Calculated properties

Crystal  Symmetry  Theory  Remark  Result  experimental value
AuAgBa<sub>4</sub>O<sub>6</sub>  Cmcm  DFT-r2SCAN  -  optical dielectric constant 4.96; ionic part of the relative permittivity 11.5; refractive index n 2.23; Δn 0.065; reflectance in the transparent region below the gap 0.145; clamped-ion polarisability 29.9 Å³ per formula unit  -
Ca<sub>2</sub>BaSb<sub>2</sub>  P-3m1  DFT-HSE06  -  optical dielectric constant 6.85; refractive index n 2.62; Δn 0.055; reflectance in the transparent region below the gap 0.200; clamped-ion polarisability 30.4 Å³ per formula unit  -
BaLiB<sub>3</sub>S<sub>6</sub>  Cc  DFT-HSE06  -  optical dielectric constant 3.86; refractive index n 1.96; Δn 0.352; reflectance in the transparent region below the gap 0.106; clamped-ion polarisability 28.9 Å³ per formula unit  -
CdKAs  P4/nmm  r²SCAN and r²SCAN+rVV10  -  optical dielectric constant 8.46; ionic part of the relative permittivity 7.17; refractive index n 2.91; Δn 0.672; reflectance in the transparent region below the gap 0.238; clamped-ion polarisability 13.8 Å³ per formula unit  -
La<sub>2</sub>Sr<sub>2</sub>O<sub>5</sub>  Cmce  DFT-r2SCAN  -  optical dielectric constant 4.23; ionic part of the relative permittivity 25.9; refractive index n 2.06; Δn 0.074; reflectance in the transparent region below the gap 0.119; clamped-ion polarisability 17.8 Å³ per formula unit  -
brownmillerite GaFeCa<sub>2</sub>O<sub>5</sub>  -  r²SCAN+U and HSE06  -  optical dielectric constant 3.92; ionic part of the relative permittivity 11.8; refractive index n 1.98; Δn 0.083; reflectance in the transparent region below the gap 0.108; clamped-ion polarisability 13.0 Å³ per formula unit  -
FeSrF<sub>4</sub>  I4/mcm  DFT-HSE06  -  optical dielectric constant 2.23; refractive index n 1.49; Δn 0.012; reflectance in the transparent region below the gap 0.039; clamped-ion polarisability 6.13 Å³ per formula unit  -
CaGa2Se4  Cccm  r²SCAN and r²SCAN+rVV10  -  optical dielectric constant 6.34; ionic part of the relative permittivity 5.33; refractive index n 2.52; Δn 0.335; reflectance in the transparent region below the gap 0.186; clamped-ion polarisability 26.7 Å³ per formula unit  -
CsGdCdSe3  Cmcm  r²SCAN+rVV10 and HSE06  -  optical dielectric constant 5.01; ionic part of the relative permittivity 5.94; refractive index n 2.24; Δn 0.306; reflectance in the transparent region below the gap 0.146; clamped-ion polarisability 25.7 Å³ per formula unit  -
NbTaCrO<sub>6</sub>  P4<sub>2</sub>nm  PBEsol+U  -  optical dielectric constant 6.80; ionic part of the relative permittivity 20.3; refractive index n 2.61; Δn 0.181; reflectance in the transparent region below the gap 0.199; clamped-ion polarisability 15.8 Å³ per formula unit  -
C<sub>2</sub>H<sub>12</sub>F<sub>6</sub>N<sub>2</sub>O<sub>6</sub>P<sub>2</sub>U<sub>2</sub>  P-1  DFT-HSE06  -  optical dielectric constant 2.67; refractive index n 1.64; Δn 0.077; reflectance in the transparent region below the gap 0.058; clamped-ion polarisability 26.8 Å³ per formula unit  -
CsSbF<sub>6</sub>  R-3  DFT-HSE06  -  optical dielectric constant 2.00; refractive index n 1.41; Δn 0.012; reflectance in the transparent region below the gap 0.029; clamped-ion polarisability 8.63 Å³ per formula unit  refractive index = 1.4 (powder, at 589 nm, in the basal plane, grain immersion in white light)
PtSi<sub>3</sub>P<sub>2</sub>  P1  DFT-HSE06  -  optical dielectric constant 15.2; refractive index n 3.89; Δn 0.201; reflectance in the transparent region below the gap 0.350; clamped-ion polarisability 20.3 Å³ per formula unit  -
NaBaP  P-62m  r²SCAN and r²SCAN+rVV10  -  optical dielectric constant 7.31; ionic part of the relative permittivity 10.2; refractive index n 2.70; Δn 0.023; reflectance in the transparent region below the gap 0.212; clamped-ion polarisability 13.6 Å³ per formula unit  -
WRb<sub>2</sub>Cl<sub>6</sub>  C2/m  DFT-HSE06  -  optical dielectric constant 3.04; refractive index n 1.74; Δn 0.017; reflectance in the transparent region below the gap 0.074; clamped-ion polarisability 23.7 Å³ per formula unit  -
low-temperature CrI<sub>3</sub>  -  r²SCAN+U+rVV10 and HSE06  -  optical dielectric constant 5.85; ionic part of the relative permittivity 0.77; refractive index n 2.42; Δn 0.318; reflectance in the transparent region below the gap 0.172; clamped-ion polarisability 20.3 Å³ per formula unit  -
YSrF<sub>5</sub>  C2/c  DFT-HSE06  -  optical dielectric constant 2.30; refractive index n 1.52; Δn 0.021; reflectance in the transparent region below the gap 0.042; clamped-ion polarisability 6.86 Å³ per formula unit  -
SrAl<sub>2</sub>P<sub>4</sub>O<sub>14</sub>  P-1  DFT-r2SCAN  -  optical dielectric constant 2.64; ionic part of the relative permittivity 6.21; refractive index n 1.63; Δn 0.030; reflectance in the transparent region below the gap 0.057; clamped-ion polarisability 20.2 Å³ per formula unit  -
WO3  Im-3  DFT-r2SCAN  has imaginary modes  optical dielectric constant 7.99; refractive index n 2.83; Δn 0.000; reflectance in the transparent region below the gap 0.228; clamped-ion polarisability 8.73 Å³ per formula unit; wavenumber of the highest-lying longitudinal polar phonon 913 cm⁻¹  WO3 (P21/c): electronic permittivity = 5 (300 K), refractive index = 2.5 (single crystal, 298 K, mean of principal indices, modified Chaulnes method), size of the birefringence = 0.42 (single crystal, 298 K, maximum birefringence, modified Chaulnes method)
CoY<sub>3</sub>O<sub>6</sub>  Cmc2<sub>1</sub>  r²SCAN+U and HSE06  -  optical dielectric constant 4.09; ionic part of the relative permittivity 10.5; refractive index n 2.02; Δn 0.115; reflectance in the transparent region below the gap 0.114; clamped-ion polarisability 16.1 Å³ per formula unit  -
Y2TeSe2  Immm  DFT-HSE06  -  optical dielectric constant 6.51; refractive index n 2.55; Δn 0.186; reflectance in the transparent region below the gap 0.191; clamped-ion polarisability 24.5 Å³ per formula unit  -
AgCrS<sub>2</sub>O<sub>8</sub>  C2/m  r²SCAN+U and HSE06  -  optical dielectric constant 3.00; ionic part of the relative permittivity 4.80; refractive index n 1.73; Δn 0.054; reflectance in the transparent region below the gap 0.072; clamped-ion polarisability 14.3 Å³ per formula unit  -
AgSeO4  C2/c  r²SCAN and HSE06  -  optical dielectric constant 3.73; ionic part of the relative permittivity 2.65; refractive index n 1.93; Δn 0.320; reflectance in the transparent region below the gap 0.101; clamped-ion polarisability 10.6 Å³ per formula unit  -
NbSeO<sub>5</sub>  P1  r²SCAN and r²SCAN+rVV10  -  optical dielectric constant 4.18; ionic part of the relative permittivity 18.4; refractive index n 2.04; Δn 0.349; reflectance in the transparent region below the gap 0.118; clamped-ion polarisability 11.7 Å³ per formula unit  -